Simulation summary

When PtS2 (P-3m1) is measured, the highest zone-centre phonon is 343 cm⁻¹ (film, Raman). At the optB88-vdW level, PtS2 (P-3m1) (+3% uniaxial strain along [1-100], other dimensions held) (remark: without LO-TO splitting) shows a top zone-centre optical mode of 329 cm^-1.

According to DFT (PBE), lanthanum monobismuthide (Fm-3m, No. 225) (lattice parameters set to LaSb values) has a c44 of 15.19 GPa.

At the PBE+U level, Eu2Sc2Ni7Ge2 (Pbam, No. 55) shows a magnetic moment per atom of 1.1 Bohr magnetons per atom.

At the r2SCAN meta-GGA level, B3N2P (Imm2, No. 44) (+1.6% uniaxial strain parallel to [100]) shows an E_strained − E_unstrained of 3.164 meV/atom and a uniaxial tensile stress (negative in compression) of 8.518 GPa.

According to DFT-LDA, LiAlPtSn (F-43m, No. 216) (remark: without LO-TO splitting) has a top zone-centre optical mode of 348 cm^-1.

According to MACE-MPA-0 (machine-learned potential), SnGe2SiO8 (C2/m, No. 12) (biaxial ε∥ = +0.5%, (001) plane) has a volume of 10 Å³ per atom.

According to r2SCAN meta-GGA, Au3NbSe4 (P-43m) has a lowest zone-centre optic mode frequency (negative when imaginary) of 28.21 cm^-1.

According to PBE0@PBE, Sr2HfSnO6 (P4/mmm, No. 123) (at a pressure of 5 GPa) has a calculated direct gap Eg,dir of 5.830 eV.

According to DFT (PBEsol), Ga3AlAs3Sb (Cm, No. 8) has a volume of 24 Å³ per atom.

As measured, Na2CuP (Cmcm) has a volume of 20.05 Å³/atom (diffraction). At the PET-MAD-S 1.6 (machine-learned potential) level, Na2CuP (Cmcm, No. 63) shows a volume of 19 Å³ per atom.

According to HSE06@PBE, Bi5SbSe4Te5 (Cm) has a calculated direct gap Eg,dir of 0.275 eV.

At the DFT (PBEsol) level, ZrTa7C8 (I4/mmm, No. 139) (biaxial ε∥ = -1.2%, (001) plane) (remark: doubtful) shows an electronic DOS in a window of about ±0.4 eV centered on the Fermi energy of 0.290 states/eV per atom.

At the GFN1-xTB (tight binding) level, SnSi4C5 (R3m, No. 160) (biaxial ε∥ = +3%, (0001) plane) shows an E_strained − E_unstrained of 30.21 meV/atom and an average in-plane stress (σxx + σyy)/2 (tensile > 0) of 13.10 GPa.

According to DFT (PBE), a sheet of Ti4SeS7 has a WF of 5.6 eV.

In experiments on unstrained CsPbBr3 (Pnma), the hole mass is 0.24 m_e (single crystal, angle-resolved photoelectron spectroscopy). According to DFT-LDA, cesium lead tribromide (Pm-3m, No. 221) (lattice parameters set to CsPbI3 values) has a directionally averaged hole effective mass (harmonic mean) of 0.212 m0.

At the rSCAN level, PbCdTe2 (Pmn21, No. 31) shows a calculated direct gap Eg,dir of 1.243 eV.

At the r2SCAN meta-GGA level, lithium hexafluorostannate (P-31m, No. 162) (+1% uniaxial strain parallel to [11-20]) shows a lowest zone-centre optic mode frequency (negative when imaginary) of 177.1 cm^-1, an orientationally averaged electronic relative permittivity εr,∞ of 2.167 and a n_avg (long-wavelength limit, mean over directions) of 1.472.

Experimentally, GeS (orthorhombic layered, Pnma) has a hole mass of 1.59 m_e (along b, 77 K, ARPES). At the rev-vdW-DF2 level, GeS (Cmcm) shows a directionally averaged hole effective mass (harmonic mean) of 0.133 m0.

According to r2SCAN meta-GGA, Fe3Pt2Ni3 (Pmmm, No. 47) (under +1.5% shear between [100] and [010]) has a magnetic moment per atom of 1.6 Bohr magnetons per atom.

At the DFT (PBE) level, Ga2AlPAs2 (I-4m2, No. 119) shows a calculated direct gap Eg,dir of 1.075 eV.

At the MACE-MPA-0+D3(BJ) (machine-learned potential) level, In2GaAlN4 (P3m1, No. 156) (P3m1 ordered phase, 40% dissimilar pairs) shows a volume of 13 Å³ per atom.

According to DFT-LDA, Mo4GaSe8 (F-43m) (+1.6% biaxial strain in the (001) plane) (remark: doubtful: the smearing may have much effect on the result) has a magnetic moment per atom of 0.0 Bohr magnetons per atom.

At the DFT (PBE) level, ZrZnP (P-62m, No. 189) (-1.2% uniaxial strain parallel to [0001]) shows an electronic DOS in a window of about ±0.2 eV centered on the Fermi energy of 0.598 states/eV per atom, an E_strained − E_unstrained of 0.838 meV/atom and a uniaxial tensile stress (negative in compression) of -1.390 GPa.

In experiments on BaTiO3 (P4mm), the band gap is 3.2 eV (undoped). According to GLLB-SC, tetragonal BaTiO3 (P4mm) (+1% uniaxial strain along [001], other dimensions held) has a calculated Eg of 3.8 eV.

According to PET-OMat-S (machine-learned potential), InGa3N4 (P3m1) has a Voigt–Reuss–Hill shear modulus of 86.27 GPa, a modulus of elasticity (Hill average) of 216.4 GPa, a c11 of 265.0 GPa, a c12 of 89.26 GPa, a c13 of 74.24 GPa and a c33 of 318.2 GPa.

According to DFT (PBE), PtMgSe2 (C2/m, No. 12) (remark: doubtful) has an electronic DOS in a window of about ±0.2 eV centered on the Fermi energy of 0.055 states/eV per atom.

According to rigid-ion Morse (force field), Mg2GeSiO6 (Cc, No. 9) (biaxial ε∥ = +2.4%, (010) plane) has a volume of 12 Å³ per atom.

Experiment gives unstrained Cu2O (Pn-3m) a highest zone-centre phonon of 79 meV (Γ4- (Γ15-) mode). At the PBE+D3 level, dicopper oxide (Pn-3m, No. 224) (-3% uniaxial strain parallel to [111]) (remark: without LO-TO splitting) shows a top zone-centre optical mode of 630 cm^-1.

At the HSE06@PBE level, a sheet of HSnPO3 (+2.25% uniaxial strain in its plane, at right angles to a shortest lattice vector, other dimensions held) shows an ionization potential of 6.9 eV.

According to MACE-MPA-0 (machine-learned potential), SnCd5O6 (P31m, No. 157) (remark: without LO-TO splitting) has a top zone-centre optical mode of 425 cm^-1.

According to SevenNet-l3i5 (machine-learned potential), RuPdSi2 (P21, No. 4) has a volume of 14 Å³ per atom.

At the DFT (PBE) level, tantalum monocarbide (P63mc, No. 186) (remark: without LO-TO splitting) shows a top zone-centre optical mode of 631 cm^-1.